Simulation summary

1. trigonal K₂GeF₆: DFT-PBEsol (remark: without LO-TO splitting) ω_max(Γ) 582 cm⁻¹ [measured: highest zone-centre phonon = 630 cm⁻¹ (powder, Raman)]
2. Sr2RuSnO6 in C2/m: DFT (LDA) total magnetic moment per atom 0.20 μB/atom